DFT results

We ran r2SCAN on ZrCo4Au (F-43m, #216) and found that its magnetic moment is 1.03 μB per atom. When BaAg2SnSe3S (P1, #1) is calculated with r2SCAN+rVV10, the ⟨q_Bader⟩(Ag) is 0.31 e, the ⟨q_Bader⟩(Ba) is 1.51 e, the ⟨q_Bader⟩(Sn) is 1.36 e, the ⟨q_Bader⟩(Se) is -0.84 e and the ⟨q_Bader⟩(S) is -0.96 e. We ran r2SCAN on HfPd6Ag (P4/mmm) and found that its elastic stiffness C11 is 204 GPa, its elastic stiffness C12 is 155 GPa, its elastic stiffness C13 is 150 GPa, its elastic stiffness C33 is 210 GPa, its elastic stiffness C44 is 83.4 GPa and its elastic stiffness C66 is 89.5 GPa. We ran r2SCAN+rVV10 on Ag2Te3Se4 (C2/c, #15) and found that its average volume per atom is 27.7 Å³/atom. When the 193Ir Mössbauer spectrum of MgIrB (P-6m2, #187) is calculated with r2SCAN, the Ir isomer shift relative to Ir metal is 2.11 mm/s. We ran r2SCAN on CuMnSeS (R3m, #160) and found that its intraband plasma frequency is 2.73 eV, its rms Fermi velocity ⟨v_F²⟩^(1/2) is 3.51 ×10⁵ m/s, its λ × ρ_0 is 24.8 ×10⁻¹⁶ Ω m², its smallest principal plasma frequency is 2.25 eV, its maximum Drude plasma frequency is 2.94 eV and its resistivity scaling figure of merit ρλ for the best axis is 21.6 ×10⁻¹⁶ Ω m². We ran r2SCAN on HfVInC (P63mc, #186) and found that its real part of the dielectric constant at a wavelength of 633 nm is 6.3 and its imaginary permittivity ε″ at 633 nm is 23. We ran r2SCAN on SrPdSn2 (R-3m) and found that its L* is 74, its a* coordinate in CIELAB color space is -2, its b* value is 7 and its metric chroma C*_ab is 8. When TiRuPtGa (I-4m2, #119) is calculated with r2SCAN, the K_0 is 224 GPa. We ran r2SCAN+rVV10 on C12H10BrNO (P-1, #2) and found that its average volume per atom is 10.5 Å³/atom. When Ti2Co2PdAl5 (P4/mbm, #127) is calculated with r2SCAN, the mean atoms-in-molecules (AIM) basin volume for Ti is 11.0 Å³, the mean atoms-in-molecules (AIM) basin volume for Co is 23.8 Å³, the mean atoms-in-molecules (AIM) basin volume for Pd is 23.0 Å³ and the mean atoms-in-molecules (AIM) basin volume for Al is 9.9 Å³. We ran r2SCAN on YZn11 (I41/amd, #141) and found that its EFG V_zz (Y) is -0.39 ×10²¹ V/m² and its electric field gradient asymmetry η at the yttrium nucleus is 0.00. We ran r2SCAN on AgPb2PuO6 (R3) and found that its magnitude of the Pu spin magnetic moment with spin-orbit coupling is 1.13 μB. When BaSrCuO3 (C2/m, #12) is calculated with r2SCAN, the shear modulus μ is 49.9 GPa, the modulus of elasticity in tension is 128 GPa, the ν is 0.28, the theoretical density is 5.93 g/cc, the bulk modulus (K) is 98.0 GPa and the universal anisotropic index is 0.17. When Hg3ZrO2F6 (P-3m1, #164) is calculated with r2SCAN+rVV10, the electron effective mass in the ab plane is 0.56 mₑ and the effective electron mass in the c direction is 1.2 mₑ. When Mg5Pd2 (Ibam, #72) is calculated with r2SCAN, the average volume per atom is 18.6 Å³/atom. In the lab, Mg5Pd2 (P63/mmc) shows a volume of 18.99 Å³/atom (diffraction).